DFT results

When unstrained HgS (cinnabar (alpha), P3121) is measured, the band gap is 2.1 eV (direct). When cinnabar (HgS) (P3221) (-3% biaxial strain in the (10-10) plane) is calculated with DD-r²SCANH, the calculated E_gap is 2.12 eV.
We ran TPSS on ZrIn2Al (#139) and found that its calculated E_gap is 0.00 eV.
We ran SOGGA11-X on RbTlBa2Br6 (#146) (same cell size and shape as KTlBa2Br6) and found that its calculated E_gap is 6.56 eV.
We ran DD-RSH-CAM on NaTlS (#129) and found that its calculated E_gap is 1.99 eV.
When Hf3SSe2Te3 (#156) (-4.5% isotropic strain within the (0001) plane) is calculated with MS-B86bl, the calculated E_gap is 0.00 eV.
When Fe3CoPd2 (#123) is calculated with rVV10, the calculated E_gap is 0.00 eV.
When Ti4InO2S (#187) is calculated with PBEsol+DMFT, the calculated E_gap is 0.00 eV.
We ran DFT-HSE06 on Zr3TiPd2 (#38) and found that its calculated E_gap is 0.00 eV.
When TaAl2 (#123) is calculated with vdW-DF3-opt2, the calculated E_gap is 0.00 eV.
We ran M06-HF on In2AlN3 (#119) (-0.75% isotropic strain within the (001) plane) and found that its calculated E_gap is 7.84 eV.
When AlB3Sb3As (#6) is calculated with rSCAN, the calculated E_gap is 0.00 eV.
We ran DFT-HSE06 on TlHSnF6 (P1) and found that its calculated E_gap is 5.27 eV.
We ran DFT-r2SCAN on LiCa2NSe (P4/mmm) and found that its calculated E_gap is 1.21 eV.
Experimentally, unstrained YNi2B2C (I4/mmm) has a band gap of 0 eV (a metal, no gap). When YNi2B2C (#139) (-1.2% isotropic strain within the (100) plane) is calculated with TASK, the calculated E_gap is 0.00 eV.
We ran DFT-HSE06 on AlSi2HS (P3m1) (on the lattice of GaSi2HS) and found that its calculated E_gap is 1.89 eV.
When AgCu2AsS4 (I-42m) is calculated with DFT-r2SCAN, the calculated E_gap is 0.40 eV.